NbW3Si8 (P2/m) / DFT (r2SCAN) / ΔEf: -0.34 eV/atom
α-Cs3Sb2Cl9 (P321), -2.25% biaxial strain in the (11-20) plane / DFT (PBE) / calculated bandgap: 2.38 eV [measured: unstrained Cs3Sb2Cl9 (P321): optical gap 2.86 eV (single crystal, 295 K, UV-vis absorption edge)]